Simulation summary

Zn$_2$HgSSe$_2$ (I-4m2) by PBE (remark: without LO-TO splitting) -> ω$_{max}$(Γ) 266 1/cm
RuSiO$_4$ (I4$_1$md) by PBEsol -> polycrystalline longitudinal sound velocity 9.124 km s⁻¹, v$_t$ (polycrystal) 5.065 km s⁻¹, Debye temperature from elastic constants 805.2 K
ScAl$_2$N$_3$ (scandium aluminum nitride) (P3m1), +3% uniaxial deformation along [0001], cell otherwise fixed by GLLB-SC -> CBM effective mass 1.31 m_e
RbO$_3$Br (R3m), ε$_{biax}$ = -0.5% in the (0001) plane by WC -> total energy per atom referenced to zero strain 0.140 meV per atom, average of the two in-plane principal stresses (tension taken as positive) -0.199 GPa
InAl$_2$As$_3$ (indium aluminum arsenide) (P3m1) by GW (G₀W₀@PBE) -> calculated direct band gap 1.344 eV
marcasite-type iron diselenide (Pnnm) by PBEsol (remark: without LO-TO splitting) -> ω$_{max}$(Γ) 327 1/cm
rutile osmium dioxide by LDA -> electronic density of states near the Fermi level (within about 0.2 eV) 0.466 states/eV per atom
intermetallic TaW$_2$ (I4/mmm) by SCAN -> volume per atom 16.1 Å3/atom
zinc-blende InP (F-43m), +2.4% uniaxial strain along [111] by PBEsol on HSE06 bands+SOC -> one-third of the trace of the electron mobility tensor at 300 K 3919 cm2/V·s, electron mobility along the stress direction at 300 K 4109 cm2/V·s, electron mobility μ$_e$ at 300 K averaged over directions normal to the stress axis 3823 cm2/V·s, μ$_h$ (300 K, directional average) 210.6 cm2/V·s, μ$_p$ (∥ stress, 300 K) 88.10 cm2/V·s, average μ$_h$ normal to the stress axis at 300 K 271.9 cm2/V·s [measured: unstrained InP (F-43m): electron mobility 5400 cm²/(V s) (300 K, handbook's upper value for pure samples), hole mobility 150 cm²/(V s) (low-field)]
cubic diamond (carbon), ε$_{biax}$ = -1% in the (001) plane by GFN1-xTB (tight binding) -> CBM effective mass 0.37 m_e [measured: unstrained C (diamond, Fd-3m): electron mass 0.386 m_e (single crystal, conductivity, time-resolved cyclotron resonance)]
B$_2$AsSb (R3m) by mBJ -> calculated direct band gap 1.925 eV
B3 aluminum phosphide by PBEsol (remark: without LO-TO splitting) -> ω$_{max}$(Γ) 434 1/cm [measured: zone-centre TO phonon 54.5 meV (zincblende)]
ordered PtGe$_{0.5}$Si$_{0.5}$ (P4mm) by PBE (remark: doubtful: it includes the strain energy of another functional's geometry) -> formation energy per atom -0.46 eV atom⁻¹
full-Heusler Pd$_2$LiGe, -3% uniaxial deformation along [001], cell otherwise fixed by PET-MAD-S 1.6 (machine-learned potential) -> total energy per atom referenced to zero strain 4.010 meV per atom, stress along the uniaxial loading direction (positive for tension) -3.290 GPa
Al$_3$PAs$_2$ (P3m1), ε$_{biax}$ = -2% in the (10-10) plane by LDA -> hole effective mass m$_h$* harmonically averaged over directions 0.278 m_e
ZrMoSi$_2$ (zirconium molybdenum silicide) (R-3m), lattice fixed to that of ZrTaSi$_2$ by PBEsol -> product of resistivity and electron mean free path, averaged over directions 16.08 10⁻¹⁶ Ω m², in-plane ρ$_0$ × λ (⊥ c) 12.54 10⁻¹⁶ Ω m², ρ × λ parallel to the c axis 36.96 10⁻¹⁶ Ω m², Voigt-Reuss-Hill Poisson ratio ν$_{VRH}$ 0.348, polycrystalline longitudinal sound velocity 5.654 km s⁻¹, v$_t$ (polycrystal) 2.732 km s⁻¹